Calculated properties

* Ga2RuO6 (space group P4_2/mnm, no. 136): r2SCAN formation enthalpy -1.49 eV/atom
* Ni2IrO5 (space group C2/m, no. 12): r2SCAN+U formation enthalpy -0.70 eV/atom
* Fe2Ga3Al5 (space group Pmmn, no. 59): r2SCAN formation enthalpy -0.10 eV/atom
* ScAs3Se6 (space group C2/m): r2SCAN+rVV10 formation enthalpy -0.54 eV/atom
* Cs2AgVS4 (space group Fddd, no. 70): HSE06 formation enthalpy -1.10 eV/atom
* YMnTe3 (space group C2/m, no. 12): r2SCAN+rVV10 formation enthalpy -1.04 eV/atom
* BaMg2Sb2 (space group P-3m1, no. 164): r2SCAN formation enthalpy -0.97 eV/atom
* Cu2Ni2O5 (space group C2/m, no. 12): r2SCAN+U formation enthalpy -0.91 eV/atom
* V2O5 (space group P4/n, no. 85): r2SCAN formation enthalpy -2.46 eV/atom [measured: V2O5 (Pmmn): formation enthalpy = -2.295 eV/atom (298 K, Kubaschewski thermochemical tables)]
* Nb2MoTe4 (space group P1): r2SCAN+rVV10 formation enthalpy -0.41 eV/atom
* Ba2RuO6 (space group P2_1/c, no. 14): r2SCAN formation enthalpy -1.93 eV/atom
* LaHg2 (space group P6/mmm, no. 191): r2SCAN formation enthalpy -0.58 eV/atom